Calculated properties

Compound; Symmetry; System; Method; Remark; Result; experiment
orthorhombic FeSi2; Cmce, no. 64; -; AM05; -; "unit-cell parameter a 9.756 Å; unit cell dimension b 7.702 Å; lattice parameter c 7.733 Å"; a = 9.877, b = 7.814, c = 7.83 Å (beta, orthorhombic, Cmce setting, powder XRD, on the paper's own axes)
berthierite (FeSb2S4); Pnma, no. 62; -; HSE06+D3; "D3 may have made this false; in its own antiferromagnetic order"; net magnetization 0.00 μB/atom; -
rock-salt TiN; Fm-3m, no. 225; -; HSE06+D3; without LO-TO splitting; ω_max(Γ) 588 cm-1; -
rhombohedral CsIO3; R3m, no. 160; -; AM05; -; "unit-cell parameter a 6.649 Å; lattice parameter c 8.260 Å"; a = 6.605, c = 8.087 Å (296 K, diffraction)
ZrGeTe4; Cmc21; on the r2SCAN+rVV10 structure; DD-r2SCANH; -; computed minimum vertical gap between the valence and conduction bands 0.87 eV; -
hcp Mg; P63/mmc, no. 194; -; r2SCAN+D4; -; atomic volume 22.5 Å3/atom; volume 23.24 Å³/atom (diffraction)
β-Mo2N; -; -; r²SCAN; -; "isotropic modulus of rigidity 94.5 GPa; polycrystalline elastic modulus E 258 GPa; isotropic transverse contraction ratio 0.365; elastic stiffness c11 565 GPa; elastic stiffness c12 161 GPa; elastic stiffness c13 252 GPa"; Mo2N (fcc, Fm-3m): Young's modulus 401 GPa (film, nanoindentation)
filled skutterudite EuRu4Sb12; -; -; r2SCAN+D4; -; net magnetization 0.38 μB/atom; saturation moment per atom 0.429 μB (filled skutterudite, single crystal, printed per Eu)
tetragonal LaC2; I4/mmm; -; vdW-DF3-opt2; -; atomic volume 16.7 Å3/atom; volume 16.95 Å³/atom (diffraction)
La3Te4; I-43d; -; SCAN; -; atomic volume 32.5 Å3/atom; volume 31.79 Å³/atom (diffraction)
antifluorite Mg2Ge; Fm-3m; -; r²SCAN; -; εs 19.1; static permittivity 21.7
B2 RuAl; Pm-3m, no. 221; -; BEEF-vdW, with its ensemble's spread; -; E_form -0.67 eV per atom; formation enthalpy -124 kJ/mol (give or take 0.017, by direct synthesis calorimetry)
rock-salt NbC; Fm-3m; -; PET-OMat, harmonic, on a structure that the potential relaxed and DFT didn't; -; TO phonon wavenumber at the Brillouin zone centre 477 cm-1; zone-centre TO phonon 17 THz (zone-centre optical mode, TO and LO not distinguished)
monoclinic WO3; P21/c, no. 14; -; optB86b-vdW; -; "unit-cell parameter a 7.450 Å; unit cell dimension b 7.405 Å; lattice parameter c 10.502 Å; lattice angle β 133.65 °"; a = 7.297, b = 7.528, c = 7.68 Å (monoclinic, powder, P21/n setting, XRD Rietveld refinement, on the paper's own axes)
hexagonal GaN; -; -; GGA-PBEsol; -; atomic volume 11.4 Å3/atom; volume 11.52 Å³/atom (diffraction)
NiSO4; Cmcm; -; r2SCANh; -; "unit-cell parameter a 5.151 Å; unit cell dimension b 7.836 Å; lattice parameter c 6.295 Å"; a = 5.155, b = 7.842, c = 6.338 Å (diffraction, on the paper's own axes)
orthorhombic BaHo2ZnO5; Pnma, no. 62; -; BLYP; of the electrons alone, at long wavelengths; "optical refractive index 2.10; birefringence 0.0224"; -
Heusler Rh2MnSn; Fm-3m, no. 225; -; optB86b-vdW; -; "site-resolved spin magnetic moment of Rh 0.00 μ_B; site-resolved spin magnetic moment of Mn 3.70 μ_B"; -
cubic LaTi2Al20; Fd-3m, no. 227; -; SCAN; -; unit-cell parameter a 14.641 Å; a = 14.771 Å (298 K, diffraction)
hexagonal YGa2; P6/mmm, no. 191; -; MS2; -; "unit-cell parameter a 4.177 Å; lattice parameter c 4.074 Å"; a = 4.217, c = 4.111 Å (AlB2 type)
chalcopyrite CdGeAs2; -; -; HSEsol; -; computed bandgap 0.54 eV; band gap 0.53 eV
α-Ti; P63/mmc; -; revTPSS; -; bulk modulus B 121 GPa; bulk modulus 105 GPa (polycrystal, 298 K)
pyrite-type NiS2; Pa-3; -; PBE+U; -; site-resolved spin magnetic moment of Ni 1.51 μ_B; ordered moment 1.17 μB (for Ni)
monoclinic MoOCl2; C2/m, no. 12; -; r2SCAN0; -; atomic volume 20.7 Å3/atom; -
ThO2; Fm-3m; -; GGA-PBEsol; -; atomic volume 14.3 Å3/atom; volume 14.63 Å³/atom (diffraction)
CoPdO2 delafossite; -; -; r2SCANh; -; bulk modulus B 237 GPa; bulk modulus 224 GPa (delafossite, 3rd-order Birch-Murnaghan fit, high-pressure XRD)
NaCl-type TmTe; -; valence configuration includes 4f; LDA; -; bulk modulus B 51 GPa; bulk modulus 46.5 GPa (298 K)
Na2Be4(B2O5)(BO3)2; P1; on the r2SCAN structure; r2SCAN with independent particles and HSE06's gap, where absorption reaches 1 per μm; -; computed Eg^opt 7.64 eV; -
skutterudite CeOs4P12; -; -; MS2; -; atomic volume 15.3 Å3/atom; -
orthorhombic Ag2PdO2; Immm, no. 71; -; r2SCAN+D4; -; E_form -0.34 eV per atom; -
orthorhombic CsPbI2Br; Pnma, no. 62; after r2SCAN+rVV10 structural relaxation; B3LYP; -; computed bandgap 2.81 eV; -
LaVI5O16; P21/c; -; r2SCAN+D4; -; atomic volume 15.2 Å3/atom; volume 15.52 Å³/atom (293 K, diffraction)